| Crystal | Symmetry | Case | Theory | Remark | Result | experiment |
|---|---|---|---|---|---|---|
| Pca21-phase HfO2 with W on 6.25% and vacancies on 3.12% of the cation sites, the vacancies compensating the dopant charge | - | no applied stress, one SQS realization with cell contents Hf29W2O64 | r²SCAN+rVV10 | not checked against measurements | lattice parameter a 5.234 Å; lattice parameter b 4.998 Å; c-axis length 5.031 Å | - |
| polar orthorhombic (Pca21) HfO2 with Ba on 3.12% of the cation sites and compensating vacancies on 1.56% of the O sites | - | (001) film at +1% biaxial strain, one quasi-random Hf31BaO63 cell | DFT-LDA | not checked against measurements | lattice parameter a 5.254 Å; lattice parameter b 5.028 Å; c-axis length 4.990 Å | - |
| AlN:Sc (33.3 cat%), layered hexagonal structure with the layers fixed flat | - | no applied stress, one SQS realization with cell contents Al32Sc16N48 | r²SCAN | - | lattice parameter a 3.433 Å; c-axis length 4.289 Å | - |
| Ga0.75Sc0.25N:In (12.5 cat%), layered hexagonal structure with the layers fixed flat | - | no applied stress, one SQS realization with cell contents Ga30Sc12In6N48 | DFT-LDA | not checked against measurements | lattice parameter a 3.435 Å; c-axis length 4.577 Å | - |
| RhGe | Pnma | axes b < a < c | r²SCAN | - | lattice parameter a 5.657 Å; b 3.324 Å; unit cell dimension c 6.424 Å | a = 5.704, b = 3.215, c = 6.504 Å (orthorhombic MnP-type, Pnma setting, single crystal X-ray diffraction, on the paper's own axes) |
| wurtzite-type AlN with yttrium substituted on 8.33% of the cation sites | - | (0001) film, ε_xx = ε_yy = -2%, single SQS cell (Al44Y4N48) | DFT-LDA | not checked against measurements | lattice parameter a 3.086 Å; c-axis length 5.059 Å | - |
| polar orthorhombic (Pca21) HfO2 with Zr on 25% of the cation sites, with the dopants filling adjacent cation planes in turn, normal to the polar phase's c axis | - | stress-free, Hf24Zr8O64 cell | HSE | - | lattice parameter a 5.250 Å; lattice parameter b 5.040 Å; c-axis length 5.067 Å | - |
| Ge/Ti co-substituted Pca2₁ ZrO2 (Ge on 3.12% of cation sites, Ti on 3.12% of cation sites) | - | no applied stress, one SQS realization with cell contents Zr30GeTiO64 | GGA-PBEsol | not checked against measurements | lattice parameter a 5.265 Å; lattice parameter b 5.032 Å; c-axis length 5.058 Å | - |
| wz-GaN:Mg,Ge with 16.7% Mg and 16.7% Ge as percentages of all cation sites | - | no applied stress, one SQS realization with cell contents Ga32Mg8Ge8N48 | DFT-LDA | not checked against measurements | lattice parameter a 3.174 Å; c-axis length 5.150 Å | - |
| polar orthorhombic (Pca21) ZrO2 with Cr on 6.25% of the cation sites and compensating vacancies on 1.56% of the O sites | - | stress-free, one quasi-random Zr30Cr2O63 cell | DFT-LDA | not checked against measurements | lattice parameter a 5.199 Å; lattice parameter b 5.006 Å; c-axis length 5.013 Å | - |
| AlN:In (41.7 cat%), layered hexagonal structure with the layers fixed flat | - | no applied stress, one SQS realization with cell contents Al28In20N48 | r²SCAN+rVV10 | not checked against measurements | lattice parameter a 3.464 Å; c-axis length 4.556 Å | - |
| Sc-substituted wurtzite AlN (33.3% of all cation sites) with neighboring c-plane cation layers filled one by one | - | σ = 0, Al32Sc16N48 supercell | GGA-PBEsol | - | lattice parameter a 3.236 Å; c-axis length 5.127 Å | - |